Simulation summary

ZnCN$_2$ [R-3m] by DFT-LDA → average volume per atom 10.1 Å³ per atom [measured: ZnCN2 (I-42d): volume = 13.16 Å³/atom (293 K, diffraction)]
Pt$_2$Ir$_7$La$_3$ [C2/m], Ce-for-La substitution (16-fold site), substituted fraction x = 1/9 by DFT (PBEsol) → substitution energy E$_{sub}$ -0.36 eV
ZrPd2Al5, (100) film, about 10 Å thick (on the ordered crystal's own axes) by DFT (PBEsol) → workfunction 4.51 eV
Np$_2$Se$_5$ [P4$_2$/nmc], Sb-for-Se substitution (4-fold site), 10% Sb-doped by optB88-vdW+SOC → density of states within about 0.4 eV of the Fermi energy 1.507 states/eV per atom, total magnetic moment per cell 10.34 μ_B, maximum atom-resolved spin moment 3.004 μ_B, maximum absolute site-resolved orbital moment m$_{orb}$ 3.172 μ_B
NiCdF$_4$ [Cmmm] by vdW-DF2 → net magnetic moment μ 0.33 μB/atom
La3Pd6Zn2Al [P-3m1], (10-10) surface, 14.7 Å film by HSEsol (remark: doubtful: it includes the strain energy of another functional's geometry) → surface energy per unit area 1.02 J m⁻²
SrAuZnSi2 [I-4m2], neutral Au vacancy, 25-atom cell by DFT-LDA → density of states within about 0.4 eV of the Fermi energy 0.266 states/eV per atom
Li2O [Fm-3m], (311) surface, 5.5 Å film by MACE-MPA-0 (machine-learned potential) → surface energy per unit area 1.29 J m⁻²
orthorhombic BeSiN$_2$, Ti-for-Si substitution, substituted fraction x = 1/8 by HISS → calculated maximum gap around the Fermi energy 5.944 eV, calculated HOMO-LUMO energy gap ΔE$_{HL}$ 5.944 eV
AgGdGe [P-62m] by SevenNet-0 (machine-learned potential) → heat of formation -0.67 eV per atom
Sr4Ir3PtSi4 [I-42m] by DFT (PBEsol) → density of states within about 0.4 eV of the Fermi energy 0.443 states/eV per atom, enthalpy of mixing ΔH$_{mix}$ from the P4/nmm end members SrIrSi and SrPtSi -8.584 meV atom⁻¹
Tl$_2$PdCl$_6$ [Fm-3m], (111) slab, 11.2-Å-thick slab by HSE06 hybrid DFT → calculated minimum direct band gap 2.467 eV
Al$_3$Sc$_2$La, film with its surfaces parallel to the (110) planes, thickness ≈ 12 Å, indices referred to the ordered cell by SCAN+rVV10 → workfunction 3.51 eV
Ga$_2$ZnLa$_2$ [C2/m], neutral Ga vacancy (9-fold site), 30-atom host supercell by DFT-LDA → density of states within about 0.4 eV of the Fermi energy 0.776 states/eV per atom
VZr$_2$Se$_6$ [C2/m] by r²SCAN+D3(BJ) → heat of formation -1.27 eV per atom
CuY$_2$Mg$_3$ [P6$_3$/mmc], (10-10) slab, 10.2-Å-thick slab by DFT (PBEsol) → density of states within about 0.2 eV of the Fermi energy 1.035 states/eV per atom
SrRuGa [P4/nmm], (101) surface, 11.3 Å film by HSEsol → density of states within about 0.2 eV of the Fermi energy 0.329 states/eV per atom
Al$_5$Co$_6$Fe [C2/m], Ga-for-Al substitution (site 3 of 3), substituted fraction x = 1/15 by r2SCAN meta-GGA → unit-cell edge length a 4.004 Å, unit cell dimension b 12.04 Å, cell parameter along the c axis 5.645 Å, average distance from the impurity site to the 8 nearest atoms 2.458 Å, change in cell volume per atom 0.175 %
GaZn$_2$LiSe$_4$ [I-42m], Ti-for-Ga substitution, substituted fraction x = 1/4 by HSE06 hybrid DFT → substitution energy E$_{sub}$ -0.78 eV
AlAu$_2$V$_8$SiB$_4$ [Imm2] by MACE-MPA-0 (machine-learned potential) → polycrystalline shear modulus in the Voigt-Reuss-Hill approximation 49.66 GPa, Hill-averaged Young's modulus 131.7 GPa, highest Gamma-point phonon wavenumber of the calculated cell 452.5 cm^-1, enthalpy of mixing ΔH$_{mix}$ from the P-6m2 end members V$_4$AuAlB$_2$ and V$_4$AuSiB$_2$ 0.120 meV atom⁻¹, ν (Hill average) 0.326, polycrystalline P-wave velocity 5.115 km s⁻¹
Sn$_2$Pb$_3$Se$_5$ [Immm], (010) slab, 9.1-Å-thick slab by DFT (PBEsol) → ionization energy 4.28 eV
Mg3BN3 [P4/mmm], Fe substituting for B, 1 in 8 by PET-OMat-S (machine-learned potential) → substitution energy E$_{sub}$ 3.31 eV
CdCl$_2$ [R-3m], nanosheet, 3-layer by r²SCAN+D3(BJ) → energy of cleavage 0.20 J m⁻²
GaIn$_5$PSb$_5$ [Cm], Ge-for-In substitution (site 1 of 5), substituted fraction x = 1/15 by DFT-LDA → calculated HOMO-LUMO energy gap ΔE$_{HL}$ 0.000 eV